Calculated properties

PBEsol predicts that the (110) facet of Mg<sub>3</sub>Zn<sub>2</sub>O<sub>5</sub> in I4/mmm (t<sub>film</sub> = 6.4 Å) has a specific surface energy of 0.9 J/m².

PBE predicts that Mo<sub>2</sub>CoNi in Pmmm has an average DOS within approximately ±0.2 eV of the Fermi level of 0.849 states/eV per atom and an average Fermi velocity of 3.437 10⁵ m/s.

PBEsol predicts that the (11-20) facet of YScO<sub>3</sub> in P3m1 (t<sub>film</sub> = 5.3 Å) has a computed lowest direct bandgap of 3.005 eV.

PET-MAD-S 1.6+D3(BJ) (machine-learned potential) gives a free-standing 2D crystal of rhombohedral Sb<sub>2</sub>Se<sub>3</sub> (2-layer) a cleavage energy E<sub>cl</sub> of 0.4 J/m².

PBEsol gives SrPbZrNbO6 in P2/m (remark: doubtful: the cell and its end members may not have kept one structure) an energy of mixing ΔE<sub>mix</sub> (reference states: Sr<sub>2</sub>ZrNbO<sub>6</sub> and Pb<sub>2</sub>ZrNbO<sub>6</sub>, both in space group P4/m) of 2.107 meV/atom.

SevenNet-l3i5 (machine-learned potential) predicts that Ruddlesden-Popper Ba<sub>2</sub>SnO<sub>4</sub> has an atomic volume of 17 Å3/atom. Measurements on it find a volume of 16.17 Å³/atom (diffraction).

LDA predicts that a sheet of BN in Fmm2 (3 layers) has a hole conductivity effective mass (directional harmonic mean) of 0.676 m_e.

PBE gives the neutral Ti self-interstitial (Ti<sub>i</sub>) in ZrTi<sub>3</sub>O<sub>8</sub> in Pm (24 atoms per supercell) a cell spin magnetic moment of 1.998 μ_B and a largest atomic spin magnetic moment of 1.123 μ_B.

r2SCAN+rVV10 gives SnPtS2Se2 in P2/m a hole conductivity effective mass (directional harmonic mean) of 0.538 m_e.

PBE predicts that a neutral In vacancy (V<sub>In</sub>) (site 2 of 2) in In<sub>2</sub>Ga<sub>2</sub>As<sub>3</sub>Sb in R3m (32 atoms per supercell) has an average outward displacement of the defect's nearest neighbors of -0.277 Å and a largest displacement of a host atom of 0.310 Å.

PBEsol predicts that the (110) facet of BeZnO<sub>2</sub> in I-42d (t<sub>film</sub> = 7.5 Å) has an electron affinity of 3.6 eV.

PET-OMat-S (machine-learned potential) gives Ag<sub>5</sub>CuSn<sub>2</sub> in Pmm2 a Voigt–Reuss–Hill shear modulus of 12.72 GPa, a modulus of elasticity (Hill average) of 36.10 GPa and a Poisson's ratio ν<sub>H</sub> in the Hill approximation of 0.419.

PBE+D3(BJ) predicts that a sheet of Ti4S4TeSe3 in P3m1 (1 layer) has a cleavage energy E<sub>cl</sub> of 0.5 J/m².

PBEsol predicts that LiNbO3-type MgSiO<sub>3</sub> has an atomic volume of 8 Å3/atom. In the lab, MgSiO3 (Pbca) shows a volume of 10.40 Å³/atom (diffraction).

PBEsol gives Ge substituting for B in calcite-type GaBO3 in R-3c (1 in 8) a ΔE<sub>sub</sub> of 5.2 eV.

LDA gives the (0001) facet of hcp Cu (t<sub>film</sub> = 4.1 Å) an average DOS within approximately ±0.2 eV of the Fermi level of 0.293 states/eV per atom.

PBE gives the (110) facet of CsCl-type RuSi in Pm-3m (t<sub>film</sub> = 8.2 Å) (remark: doubtful) an average DOS within approximately ±0.2 eV of the Fermi level of 0.468 states/eV per atom.

PBE gives a (111) film of Fe3Pt (about 9 Å thick, with Os for the outermost Fe) a mean nearest-neighbour (NN) spacing of 2.568 Å, a thickness t measured between outermost atomic centres of 6.837 Å and a shortest interatomic distance between a substituted site and the remainder of the film of 2.545 Å.

LDA gives OsRuAl<sub>4</sub> in C2/m a computed energy band gap of 0.0 eV.

PBEsol predicts that the (001) facet of B20 MnSi (t<sub>film</sub> = 6.7 Å) has a mean nearest-neighbour (NN) spacing of 2.325 Å, a slab thickness between the outermost nuclei of 5.268 Å and a minimum interatomic distance of 2.304 Å.

PBE gives Ba<sub>2</sub>CaZr<sub>3</sub>O<sub>9</sub> in Amm2 an electron effective mass of 0.65 m_e.

PBE predicts that a Zn-for-Al substitution (Zn<sub>Al</sub>) in W<sub>2</sub>AlGaB<sub>2</sub> in C2 (1 in every 5 substituted) has a ΔE<sub>sub</sub> of 0.4 eV.

PBE+D3(BJ) gives a sheet of 3R-NbSe2 in R3m (4 layers) (remark: doubtful: the result may have an error that comes from the set-up or the analysis) a work function Φ of 5.6 eV. In the lab, NbSe2 (P63/mmc) shows a work function of 5.9 eV.

RPBE gives TaNbC<sub>2</sub> in P4/mmm (remark: doubtful: it includes the strain energy of another functional's geometry) a formation enthalpy of -0.6 eV atom⁻¹.